Computed values

- C₃H₅NS₂ [P-1]: DD-RSH-CAM theoretical smallest direct gap 5.381 eV
- AuLiS [Cmcm]: HSE theoretical smallest direct gap 2.723 eV
- GeSe2 [Fdd2]: TPSS theoretical smallest direct gap 1.814 eV [experiment: GeSe2 (P21/c): band gap = 2.5 eV (crystalline)]
- Ruddlesden-Popper Ba2SnO4 [I4/mmm]: TASK theoretical smallest direct gap 4.652 eV
- InBr₃, sheet: GLLB-SC theoretical smallest direct gap 5.241 eV
- NbI5 [P-1], at 4 GPa: HSE12 theoretical smallest direct gap 1.236 eV
- Sr2SnI6 [R-3m], at 2 GPa: HSE06+D3 theoretical smallest direct gap 2.636 eV
- BaSrPbF₆ [Imm2], +1% strain applied along the [100] axis: optPBE-vdW theoretical smallest direct gap 5.313 eV
- Ga₄B₃As₇ [R3m], +2% biaxial strain parallel to (0001): HSE theoretical smallest direct gap 0.868 eV, energy relative to the unstrained cell 9.185 meV/atom, mean in-plane stress, positive in tension 3.818 GPa
- BaSrInVO6 [F-43m]: HSE theoretical smallest direct gap 3.208 eV
- Sr₃Ga₃Ge₂TaO₁₄ [P321], +1% biaxial strain parallel to (0001): DD-r2SCANH theoretical smallest direct gap 6.993 eV
- coesite (SiO₂) [C2/c], -2.4% strain along the [001] axis, no transverse cell relaxation: DD-RSH-CAM (remark: doubtful: a label or description may not fit the structure that was computed) theoretical smallest direct gap 10.75 eV [experiment: unstrained SiO2 (P42/mnm): optical gap = 8.75 eV (single crystal, 290 K, optical absorption threshold)]
- CaIn₂GeCl₆ [R3]: DFT-LDA theoretical smallest direct gap 3.325 eV
- α-CF₄ [C2/c], at p = 1.5 GPa: HSE06+D3 theoretical smallest direct gap 12.24 eV
- Cs₂InSb [P2₁/m]: HSE theoretical smallest direct gap 0.802 eV, hole mass (harmonic mean over directions) 1.257 m_e
- Cu₂ZnSnS₄ [I-42m], +0.75% strain applied along the [110] axis: r2SCAN+D3(BJ) theoretical smallest direct gap 0.406 eV